DFT results

Task: estimate the HSE06 result for tetragonal Ti₄WCo₃ [P4/mmm].
Answer: calculated VBM–CBM gap 0.00 eV

Q: What does r2SCAN give for orthorhombic Al₃B₂P₅ [Imm2]?
A: The calculated VBM–CBM gap is 0.90 eV.

Q: What does HISS+SOC give for a (100)-oriented film of Ba₃AuAg₃ (thickness t ≈ 11 Å (ordered-cell indices), Cd substitution at the outermost Ag sites)?
A: The calculated VBM–CBM gap is 0.00 eV.

Q: What does HISS give for rhombohedral La₂GeI₂ [R-3m]?
A: The calculated VBM–CBM gap is 0.84 eV.

Q: What does r²SCAN+D3(BJ) give for hexagonal Zr₄AsN₂S [P-6m2]?
A: The calculated VBM–CBM gap is 0.00 eV.

Task: estimate the r²SCAN+D3(BJ)-ATM result for the (010) surface of monoclinic Ag₂CdSiSSe₃ [Cm] (4.1 Å thin film).
Answer: calculated VBM–CBM gap 2.27 eV

Task: estimate the HSE06 result for a (11-20)-oriented film of Sc₂AsSe (slab thickness ca. 10 Å, Miller indices {110} in the underlying cubic lattice, Bi substitution at the outermost Sc positions).
Answer: calculated VBM–CBM gap 0.00 eV

Q: What does LDA give for the (010) surface of orthorhombic Ti₃CN₂ [Cmcm] (12.7 Å thin film)?
A: The calculated VBM–CBM gap is 0.00 eV.

Q: What does HSE06 give for the (11-20) surface of LaFeO3 [R-3c] (8.2 Å film) (remark: doubtful)?
A: The calculated VBM–CBM gap is 0.87 eV.

Task: estimate the mTASK result for rhombohedral Ti₃AlC [R-3m].
Answer: calculated VBM–CBM gap 0.00 eV

Q: What does HISS give for the (11-20) surface of trigonal CaSnTeO₆ [P312] (10.6 Å thin film)?
A: The calculated VBM–CBM gap is 4.13 eV.

Q: What does HISS give for a freestanding sheet of orthorhombic In₂SeS [Imm2] (N = 2 layers)?
A: The calculated VBM–CBM gap is 2.40 eV.

Q: What does HSE06 give for hexagonal DyCuSn [P6₃mc]?
A: The calculated VBM–CBM gap is 0.00 eV.

Task: estimate the PBEsol result for tetragonal CaScPt₂Al [I-4m2].
Answer: calculated VBM–CBM gap 0.00 eV

Task: estimate the HSE06 result for hexagonal WTe₂ [P-6m2].
Answer: calculated VBM–CBM gap 1.31 eV
Experiment gives WTe2 (Pmn21) a band gap of 0.07 eV (nanostructure, 1 layer, micro-focus laser ARPES at 30-40 K).

Task: estimate the r2SCAN result for the (11-20) surface of Ga4BAs4Sb [R3m] (3.9 Å film).
Answer: calculated VBM–CBM gap 1.75 eV

Q: What does optB86b-vdW give for the (100) surface of InAl2As2Sb [I-4m2] (10.6 Å film)?
A: The calculated VBM–CBM gap is 0.63 eV.

Task: estimate the PBEsol result for tetragonal Pd₄AuCu [P4/mmm].
Answer: calculated VBM–CBM gap 0.00 eV

Q: What does r2SCAN give for the (010) surface of orthorhombic SnGe₃ [Pmm2] (13.7-Å-thick slab passivated with hydrogen)?
A: The calculated VBM–CBM gap is 0.00 eV.

Task: estimate the HSE06 result for the (100) surface of tetragonal LiAgSO₄ [I-4] (5.1 Å thin film).
Answer: calculated VBM–CBM gap 4.75 eV

Q: What does HSE06 give for the (110) surface of tetragonal CrTaC₂ [P4/mmm] (4.3 Å thin film)?
A: The calculated VBM–CBM gap is 0.00 eV.

Task: estimate the HSE06 result for rhombohedral MgHfO₃ [R-3].
Answer: calculated VBM–CBM gap 6.77 eV

Q: What does r²SCAN+rVV10 give for the (110) surface of orthorhombic MnFe₃PtPd [Pmm2] (8.5 Å thin film)?
A: The calculated VBM–CBM gap is 0.00 eV.

Task: estimate the HSE06 result for the (100) surface of monoclinic CsSbF₄ [C2] (3.8 Å thin film).
Answer: calculated VBM–CBM gap 5.65 eV

Q: What does HSE06 give for the (110) surface of tetragonal NbRuCu [I4mm] (9.1 Å thin film)?
A: The calculated VBM–CBM gap is 0.00 eV.

Q: What does GAM give for the (010) surface of orthorhombic Ca₇Pd₂Au₂ [Imm2] (22.9 Å thin film)?
A: The calculated VBM–CBM gap is 0.00 eV.

Task: estimate the SCAN+rVV10 result for hexagonal Hf₆PtSe₂ [P-62m].
Answer: calculated VBM–CBM gap 0.00 eV

Q: What does AM05 give for hexagonal MgZr₆Sn [P-6m2]?
A: The calculated VBM–CBM gap is 0.00 eV.

Q: What does optB88-vdW give for Mn6GeGa [Amm2]?
A: The calculated VBM–CBM gap is 0.00 eV.

Task: estimate the HSE06 result for the (11-20) surface of Pt2NiAg [R-3m] (4.1 Å film).
Answer: calculated VBM–CBM gap 0.00 eV

Task: estimate the BEEF-vdW result for tetragonal WRu₄Al₃ [I4/mmm].
Answer: calculated VBM–CBM gap 0.00 eV

Q: What does MVS give for a (001)-oriented film of Sc₂GaSn₃ (thickness t ≈ 8 Å (ordered-cell indices), Zn substitution at the outermost Sn sites)?
A: The calculated VBM–CBM gap is 0.00 eV.